r2SCAN+rVV10 run on CsTl3Br6 (P21/c) finished: E_form = -1.02 eV per atom
r2SCAN+U run on W5O11(PO4)2 (P21, #4) finished: E_form = -2.28 eV per atom
DFT-r2SCAN run on ScPd6As (P4/mmm) finished: E_form = -0.53 eV per atom
DFT-r2SCAN run on AgSnTeO6 (C2/c, #15) finished: E_form = -1.07 eV per atom
r2SCAN+U+rVV10 run on TlCrGe2Br8 (P-3, #147) finished: E_form = -0.74 eV per atom
r2SCAN+U run on Ca4Fe3CrO10 (P21/c, #14) finished: E_form = -2.54 eV per atom
DFT-r2SCAN run on LaPtZn (P-6m2, #187) finished: E_form = -0.94 eV per atom
DFT-r2SCAN run on Zr5Al3 (P63/mcm, #193) finished: E_form = -0.39 eV per atom [lab value: Zr5Al3 (I4/mcm): formation enthalpy -384 kJ/mol, or -0.4975 eV/atom (Knudsen effusion)]
DFT-r2SCAN run on sederholmite (NiSe) finished: E_form = -0.35 eV per atom [lab value: NiSe (phase not stated): formation enthalpy -14.1 kcal/mol, or -0.306 eV/atom (298 K)]
r2SCAN+U run on SrMnO3 (C2/c) finished: E_form = -2.51 eV per atom
DFT-r2SCAN run on Mg4RhCu3 (P4/mmm, #123) finished: E_form = -0.18 eV per atom
r2SCAN+U run on BiCu3Ni4O12 (Im-3) finished: E_form = -0.92 eV per atom
r2SCAN+U run on K5NpF9 (Cmc21, #36) finished: E_form = -3.37 eV per atom
DFT-r2SCAN run on LiPdInF6 (P42nm, #102) finished: E_form = -2.42 eV per atom
DFT-r2SCAN run on Gd2UO6 (Immm, #71) finished: E_form = -3.67 eV per atom
r2SCAN+rVV10 run on La3CoSb (Pnma, #62) finished: E_form = -0.67 eV per atom
DFT-r2SCAN run on BaGa2Si2O8 (P21/c, #14) finished: E_form = -2.79 eV per atom
r2SCAN+rVV10 run on TiSnSe4 (P2/m, #10) finished: E_form = -0.80 eV per atom
DFT-r2SCAN run on CaY5Zn6 (Cmmm, #65) finished: E_form = -0.36 eV per atom
r2SCAN+rVV10 run on KCu2ICl2 (P21/m, #11) finished: E_form = -1.04 eV per atom
r2SCAN+rVV10 run on Ce2GeCl2 (P-3m1, #164) finished: E_form = -1.90 eV per atom
DFT-r2SCAN run on Ti2Mn2Ir2ZnAl (P-4m2, #115) finished: E_form = -0.63 eV per atom
r2SCAN+rVV10 run on RbLiLa2Se4 (Cmcm, #63) finished: E_form = -2.04 eV per atom
DFT-r2SCAN run on Ca3Ni8Zn (R3m) finished: E_form = -0.11 eV per atom